{"compound": "Al4In4NAs7", "space_group": "R3m", "method": "HISS", "calculated minimum direct band gap [eV]": 0.340}
{"compound": "TaCu3Se2Te2", "space_group": "Cmm2", "method": "r2SCANh", "calculated minimum direct band gap [eV]": 2.422}
{"compound": "CuIn4AlTe8 (copper indium aluminum telluride)", "space_group": "P-42m", "method": "HISS+SOC", "calculated minimum direct band gap [eV]": 1.288, "mh* (harmonic average over directions) [m_0]": 0.244}
{"compound": "BSi2As", "space_group": "I-42d", "system": "+1% (100) biaxial strain, out-of-plane dimension fixed", "method": "LDA", "remark": "doubtful: the gap is so narrow that the bands may be crossed or inverted", "calculated minimum direct band gap [eV]": 0.022}
{"compound": "orthorhombic CsPbBr3", "space_group": "Pnma", "system": "-1.2% uniaxial strain along [100]", "method": "r2SCANh+SOC", "calculated minimum direct band gap [eV]": 3.394}
{"compound": "BaCaBi2O4I2", "space_group": "Amm2", "system": "+1% biaxial strain in the (001) plane", "method": "MS-B86bl", "calculated minimum direct band gap [eV]": 3.422}
{"compound": "ZnMoO4 (zinc molybdenum oxide)", "space_group": "P2/c", "expt.": "band gap 3.17 eV (powder, diffuse reflectance)", "method": "vdW-DF-cx", "calculated minimum direct band gap [eV]": 2.381}
{"compound": "Ba2ScO3Cl", "space_group": "P4/nmm", "method": "HSE", "calculated minimum direct band gap [eV]": 5.222}